| formula | space group | case | functional | remark | result | expt. |
|---|---|---|---|---|---|---|
| PtTeSe4 | - | lithium substituting for platinum in a sheet, 12.5% Li | r2SCAN | - | calculated width of the largest electronic gap close to EF 0.738 eV; calculated HOMO-LUMO gap 0.000 eV | - |
| TaSi2 | P3212 | In substituting for Si, 1 in 18 | r2SCAN | - | a-axis length 4.818 angstrom; c 6.615 angstrom; ⟨d⟩ from the doped site to its 14 NNs 2.912 angstrom; relative change in volume per atom 2.457 % | - |
| K2SnSeTe | P-1 | phosphorus substituting for selenium, 1 in 6 | LDA | doubtful | M_tot per cell 0.001 μ_B; highest spin magnetic moment among all atomic sites 0.000 μ_B | - |
| BaPdMnGa | Cm | - | SevenNet-l3i5 (machine-learned potential) | - | volume 25 Å³ per atom | - |
| TaNb2MoSe8 | Pmm2 | neutral vacancy on the selenium sublattice (site 3 of 4), 24-atom cell, from the pure elements | r²SCAN+rVV10 | - | defect formation enthalpy ΔHf 2.4 eV | - |
| Cd4Zn2Se5Te | P3m1 | antimony substituting for selenium (site 2 of 5), 1 in 15 | CAM-B3LYP | - | calculated HOMO-LUMO gap 0.000 eV | - |
| YTaO4 (yttrium tantalate) | Pmn2_1 | neutral vacancy on the oxygen sublattice (3-fold site), 24-atom cell | HSE06 | - | calculated width of the largest electronic gap close to EF 4.030 eV; calculated HOMO-LUMO gap 0.575 eV | undoped YTaO4 (P2/c): band gap = 5.1 eV (powder, absorption edge and luminescence excitation) |
| MgHgZn2S4 | Cm | - | SevenNet-l3i5 (machine-learned potential) | - | Debye temperature (elastic) 256.7 K | - |
| Rb4IrO4 | I4/m | neutral O vacancy, 36-atom cell | r²SCAN+rVV10 | not the ground state | M_tot per cell 8 μ_B; highest spin magnetic moment among all atomic sites 1.282 μ_B | - |
| Sc3GeN | P4/mbm | (101) surface, 3.5 Å film | HSE06 | - | calculated direct band gap 0.440 eV | - |
| Ir2Zn2B | P4/mbm | (100) surface, 11.3 Å film | r2SCAN | doubtful | density of electronic states g(E) within roughly 0.2 eV on either side of the Fermi level 0.341 states/eV per atom | - |
| CuSn2GaO4 | C2/m | (100) surface, 11.3 Å film | r2SCAN | - | surface energy per unit area 0.3 J/m^2 | - |
| Ga3AlP2As2 | Amm2 | silicon substituting for arsenic, 1 in 8 | r2SCAN | - | a-axis length 3.906 angstrom; cell parameter along the b axis 7.877 angstrom; c 11.19 angstrom; ⟨d⟩ from the doped site to its 4 NNs 2.404 angstrom; relative change in volume per atom -0.051 % | - |
| SrTa3O6 | R3m | Ba substituting for Sr, 1 in 5 | PBEsol | - | energy of substitution 0.1 eV | - |
| Al7P4As3 | R3 | germanium substituting for phosphorus (site 2 of 2), 1 in 12 | PBEsol | - | energy of substitution 2.3 eV | - |
| Ga3As2Sb | Cmc21 | (110) surface, 12.1 Å film | LDA | - | VBM depth below vacuum 5.0 eV | - |
| InGa2Al2P5 | I-4m2 | (100) surface, 3.9 Å film | HSE06 | - | CBM depth below vacuum 3.5 eV | - |
| PtPbAsO6 | P312 | neutral lead interstitial, 27-atom cell | PBEsol | - | max. displacement of host atoms 0.397 angstrom | - |
| Ba8IrO2 | P-1 | neutral vacancy on the barium sublattice (4-fold site), 33-atom cell | r2SCAN | - | average displacement of first-nearest-neighbor atoms away from the defect site 2.098 angstrom; max. displacement of host atoms 2.099 angstrom | - |
| La2PdNi4Sb3 | P-4m2 | neutral nickel-on-antimony antisite defect (4-fold site), 30-atom cell | r2SCAN | - | average displacement of first-nearest-neighbor atoms away from the defect site -0.026 angstrom; max. displacement of host atoms 0.259 angstrom | - |
| Ca2PtAu | P2_1/m | - | HSE06 | - | density of electronic states g(E) within roughly 0.2 eV on either side of the Fermi level 0.276 states/eV per atom | - |
| YScSb2 | R-3m | - | SCAN+rVV10 | - | density of electronic states g(E) within roughly 0.4 eV on either side of the Fermi level 0.153 states/eV per atom | - |
| HfCoSi3 | Cmmm | - | PET-OMat-S (machine-learned potential) | without LO-TO splitting | top zone-centre optical mode 517 cm^-1 | - |
| Pb3SnS4 | Amm2 | neutral tin-on-sulfur antisite defect (next to 3 Pb and 2 Sn), 24-atom cell | revTPSS | doubtful: the moment doesn't fit the electron count, so bands are partly filled on this k-mesh | M_tot per cell 1.284 μ_B; highest spin magnetic moment among all atomic sites 0.281 μ_B | - |
| Zr2Pt3Si4 | Cmce | (110) surface, 7.6 Å film | LDA | doubtful: it includes the strain energy of another functional's geometry | surface energy per unit area 1.9 J/m^2 | - |
| Nb6C5N | P-31m | neutral vacancy on the carbon sublattice (site 1 of 3), 36-atom cell | r2SCAN | - | average displacement of first-nearest-neighbor atoms away from the defect site 0.058 angstrom; max. displacement of host atoms 0.118 angstrom | - |
| Cs3RbBr4 | Cmmm | Te substituting for Br (next to 5 Cs and 1 Rb), 1 in 16 | vdW-DF2 | - | M_tot per cell 1 μ_B | - |
| Mg2Sc2Ag3 | R-3m | (10-11) surface, 8.1 Å film | HSE12s | - | density of electronic states g(E) within roughly 0.2 eV on either side of the Fermi level 0.541 states/eV per atom | - |
| Bi2SSeTe | Pm | - | r²SCAN+D3(BJ) | - | CBM effective mass 0.16 m_e | - |
| Cs6Na3Ir3O2Cl16 | P1 | middle pair | optPBE-vdW | doubtful: it includes the strain energy of another functional's geometry | pair interaction energy E_int (negative values indicate attraction) -0.025 eV | - |
| HfCuSi2 | P4/nmm | (100) surface, 7.3 Å film | LDA | doubtful: it includes the strain energy of another functional's geometry | surface energy per unit area 2.3 J/m^2 | - |
| YNi11Si | C2/m | neutral silicon-on-nickel antisite defect (next to 8 Ni and 2 Si), 26-atom cell | HSE06 | - | density of electronic states g(E) within roughly 0.4 eV on either side of the Fermi level 0.261 states/eV per atom; electron spin polarization in an energy window around EF -3.37 %; M_tot per cell 13.41 μ_B; highest spin magnetic moment among all atomic sites 1.038 μ_B | - |